Calculated properties

DFT (LDA) gives Mg2AsCl [R3m] (+3% biaxial strain in the (0001) plane) an E_strained − E_unstrained of 10.80 meV per atom and an average in-plane stress (tensile positive) of 2.222 GPa.

hybrid DFT (HSE06) predicts that trigonal ordered Hg0.5Cd0.5Se [P3m1] (at the lattice parameters of HgZnSe2) has a calculated bandgap of 0.8 eV.

r2SCAN+rVV10 predicts that orthorhombic ordered W0.25Mo0.75Te2 [Pmm2] ((010)-plane biaxial strain: -1.6%) has a harmonic average of the effective mass of holes over crystal directions of 0.653 mₑ.

MACE-MPA-0 (machine-learned potential) gives cubic ordered Cs0.5Li0.5TaO3 [Fm-3m] a volume of 13 Å3/atom.

DFT (PBE) predicts that Ti12BCSi4 [P-62m] (+0.8% biaxial strain in the (0001) plane) has a (0001) out-of-plane strain of -0.589 %.

In experiments on Ga6PdCe (P4/mmm), a = 4.345, c = 7.917 Å (layered tetragonal, single crystal X-ray diffraction). DFT (PBE) gives tetragonal Ga6PdCe [P4/mmm] an a of 4.397 Å, a c-axis lattice parameter of 7.920 Å, a D_calc of 7.212 g cm⁻³ and a mean distance to the closest neighbouring atom of 2.634 Å.

vdW-DF2 gives orthorhombic ordered Hf0.25Zr0.75Se2 [Cmmm] (remark: doubtful: it includes the strain energy of another functional's geometry) an E_form of -0.9 eV atom⁻¹.

DFT (PBE) predicts that trigonal NiCoRuSi6 [P3m1] (uniaxially strained by -2.25% along [0001]) has an average transverse strain of 0.764 %.

PBE+D3(BJ) predicts that monoclinic ReWS2Se2 [Pm] ((001)-plane biaxial strain: +3%) has an electronic density of states near the Fermi level (within about 0.4 eV) of 0.423 states/eV per atom, an E_strained − E_unstrained of 15.13 meV per atom and an average in-plane stress (tensile positive) of 4.427 GPa.

PET-OMAD-S (machine-learned potential) predicts that tetragonal Mo4VSi10 [I4/mmm] (uniaxially strained by -0.8% along [001]) has a volume of 13 Å3/atom.

DFT (PBE) predicts that Li2CdSn [Fm-3m] has a lowest zone-center optical phonon frequency (negative if imaginary) of 85.36 1/cm.

DFT (LDA) gives tetragonal SnNa4S4 [P-421c] (uniaxially strained by -1% along [110]) an effective mass of electrons of 0.28 mₑ.

DFT (PBEsol) gives TaNbO5 [Pmc21] (-4.5% uniaxial strain along [100], other dimensions held) a calculated bandgap of 1.8 eV.

DFT (PBEsol) gives ZrRuCo5Ge6 [Cmm2] a volume of 13 Å3/atom.

r2SCAN+rVV10 gives Ge2SSe [R-3m] a C44 of 72.33 GPa, a Poisson's ratio ν_H in the Hill approximation of 0.195, a longitudinal sound velocity v_l (polycrystalline) of 5.156 km s⁻¹, a polycrystalline transverse sound velocity of 3.175 km s⁻¹ and a θ_D from the mean sound velocity of 380.6 K.

DFT (LDA) predicts that Ge5SiN8 [Pm] (-3.6% biaxial strain in the (001) plane) has a calculated direct gap E_g,dir of 2.728 eV.

MACE-MPA-0 (machine-learned potential) gives monoclinic PtSn2HfSe8 [C2/m] a volume of 27 Å3/atom.

DFT (PBE) predicts that Fe4GeSi3 [R3] (+1% biaxial strain in the (0001) plane) has a volume of 12 Å3/atom.

WC predicts that Pb6SSe5 [C2/m] has a calculated direct gap E_g,dir of 0.341 eV.

MACE-MPA-0+D3(BJ) (machine-learned potential) predicts that Mg7SiN6 [Ibam] (+1.6% biaxial strain in the (001) plane, other dimensions held) has an E_strained − E_unstrained of 5.658 meV per atom and an average in-plane stress (tensile positive) of 4.888 GPa.

RPBE predicts that BaSrHfPbO6 [F-43m] has a calculated bandgap of 2.2 eV.

PBE+D3(BJ) gives orthorhombic WS2 [Pmn21] an electronic density of states near the Fermi level (within about 0.4 eV) of 0.296 states/eV per atom.

DFT (r2SCAN) gives tetragonal Ni2FeCo [P4mm] a magnetic moment of 1.5 μ_B/atom.

rev-vdW-DF2 gives Ga2PBr [P-6m2] a harmonic average of the effective mass of holes over crystal directions of 0.826 mₑ.

DFT (PBE) predicts that orthorhombic Zr3Ge3N8 [Imm2] (uniaxially strained by +1% along [001]) has a volume of 13 Å3/atom.

PW91 gives cubic WS3 [Pm-3m] (remark: doubtful: it includes the strain energy of another functional's geometry) a total-energy difference E − E_P6/mmm of 40.36 meV per atom.

PET-MAD-S 1.6 (machine-learned potential) gives rhombohedral ordered InP0.25As0.5Sb0.25 [R3m] a lowest zone-center optical phonon frequency (negative if imaginary) of 33.50 1/cm.

PET-OMat-S (machine-learned potential) gives monoclinic AlCu3Ni2 [Pm] ((001)-plane biaxial strain: +2.4%) an E_strained − E_unstrained of 11.43 meV per atom and an average in-plane stress (tensile positive) of 6.078 GPa.

PET-OMat-S (machine-learned potential) gives TiPt2PdSi4 [Pm] a bulk modulus B_0 of 147 GPa.

PBE+D3(BJ) gives trigonal GaAgSeTe [P3m1] an E_form of 0.0 eV atom⁻¹.

PET-OMat-S (machine-learned potential) predicts that tetragonal Pd4Mn [I4/mmm] has a bulk modulus B_0 of 87 GPa.

As measured, Cs2O (R-3m) has a band gap of 2.0 eV (n-type). DFT (PBE) predicts that rhombohedral Cs2O [R-3m] (uniaxially strained by +3% along [1-100]) has a calculated bandgap of 0.5 eV.